Calculated properties

We ran r²SCAN on Ca2AuIn (P4/mmm) and found that its formation energy is -0.69 eV/atom.

We ran PBEsol on LiSc2O3 (I41/amd) (wavelength: 633, thickness: 10) and found that its contrast of the reflectance between polarisations at 633 nm is 19 points, its mean absorption of a small sphere in water from 400 to 700 nm is 27.0 μm² per μm³, its mean absorption of a small sphere in water from 700 to 1350 nm is 32.3 μm² per μm³ and its mean ε2 of the transitions between bands from 800 to 2500 nm is 6.9.

When NaAsSe2 (Pm) is calculated with G0W0@r2SCAN (with r2SCAN's spin-orbit coupling added), the theoretical least direct gap by G0W0 with spin-orbit coupling is 0.74 eV and the theoretical excess of the least direct gap over the band gap by G0W0 with spin-orbit coupling is 0.00 eV.

We ran r²SCAN on TlAu(SO4)2 (C2/m) and found that its electronic permittivity by r2SCAN is 3.89.

When brannerite-type MgV2O6 is calculated with r2SCAN, of the electrons alone, at long wavelengths, the birefringence is 0.419 and the refractive index is 2.219.

We ran r²SCAN on Na2(BF4)(BH4) (P3m1) and found that its theoretical band gap is 6.93 eV.

We ran r2SCAN+rVV10 on Mo2O6·H2O (Cmc21) (remark: without LO-TO splitting) and found that its highest zone-center phonon frequency is 3506 cm-1.

When WMoSe4 (R3m) (carriers: holes) is calculated with HSE06 with spin-orbit coupling where it matters, averaged at 300 K, the mean hole mass in HSE06 is 0.81 mₑ.

When LiPdGa (F-43m) is calculated with r²SCAN, the density is 5.98 g/cm³, the energy above competing phases is 240 meV/atom, the cohesive energy is 3.22 eV/atom and the states at Fermi level is 0.37 per eV per atom.

We ran r²SCAN on Li2BeSiO4 (I-4) and found that its volume is 8.8 Å³/atom. As measured, Li2BeSiO4 (Pc) has a volume of 8.88 Å³/atom (diffraction).

When AgBiSnS3 (Cmc21) is calculated with r²SCAN, the net magnetic moment is 0.00 μB/atom.

When Tl2BaO4 (Pnma) is calculated with r²SCAN, the net magnetic moment is 0.00 μB/atom.

We ran r2SCAN+rVV10 on KSnAs (P63mc) and found that its volume is 31.0 Å³/atom. When KSnAs (P63mc) is measured, the volume is 31.21 Å³/atom (diffraction).

We ran r2SCAN+rVV10 on Ag2ZnTiS4 (I-4) and found that its theoretical band gap is 1.28 eV.

When PON (P1) is calculated with r²SCAN, the theoretical least direct gap is 6.38 eV.

When α-ZrSi (Pnma) is calculated with r²SCAN, the net magnetic moment is 0.00 μB/atom.

When RbNaZn3O4 (Cm) is calculated with r²SCAN, the static permittivity behind the polarons is 9.6.

We ran r2SCAN+rVV10 on Li2HgBr4 (Pmn21) and found that its density is 4.53 g/cm³, its energy above competing phases is 36 meV/atom and its cohesive energy is 2.60 eV/atom.

When BiS2 (C2/m) is calculated with HSE06, the theoretical least direct gap is 1.92 eV.

When CaLaTc4Si4 (P4/mmm) is calculated with PBEsol, the mean linear thermal expansion at 300 K in the full quasi-harmonic approximation by PBEsol is 6.2 10⁻⁶/K and the share of the other modes' expansion at 300 K that stiffening modes cancel, by PBEsol is 6 %.

We ran r2SCAN+rVV10 on InHfS3Cl (Pmma) and found that its mean electron effective mass is 0.73 m_e.

When LiBa2Mg2Sb3 (P63/mmc) is calculated with r2SCAN+rVV10, the volume is 31.9 Å³/atom.

We ran PBEsol on Li2Zn2Mo3N6 (P3m1) and found that its net magnetic moment is 0.00 μB/atom.

When Ba3SrPd2 (P-3m1) (wavelength: 633, thickness: 200) is calculated with PBEsol, the yellowness b* is 9, the chroma C* is 9, the share of sunlight that a flat surface absorbs is 51 %, the transmittance of daylight through a film 200 nm thick is 0.0 %, the width of the hyperbolic range of photon energy is 0.00 eV and the contrast of the reflectance between polarisations at 633 nm is 7 points.

We ran phonons alone in r2SCAN, at 300 K on LiNiAlSi (F-43m) and found that its mean free path of electrons at 300 K in r2SCAN is 16.4 nm.

We ran a constant relaxation time in r2SCAN with spin-orbit coupling on Sb2SeCl (R-3m) (temperature: 300, doping: 20) and found that its Seebeck coefficient with 10²⁰ electrons per cm³ at 300 K from the bands alone is -57 μV/K and its Seebeck coefficient with 10²⁰ holes per cm³ at 300 K from the bands alone is 53 μV/K.

When 1T-SnSeS is calculated with r2SCAN+rVV10, the volume is 24.7 Å³/atom.

When AgTcO3 (Pm-3m) is calculated with r²SCAN, the formation energy is -1.09 eV/atom.

When Ni3PdN (Pm-3m) is calculated with r²SCAN, the formation energy is -0.01 eV/atom.

When KVWO6 (P41) is calculated with r2SCAN, of the electrons alone, at long wavelengths, the refractive index is 2.117 and the birefringence is 0.201.

When La2MgGe2 (P4/mbm) is calculated with r2SCAN+rVV10, the formation energy is -0.86 eV/atom.

We ran r2SCAN+rVV10 on α-V2O5 and found that its static dielectric constant is 18.1. Experiment gives it a static permittivity of 13.84.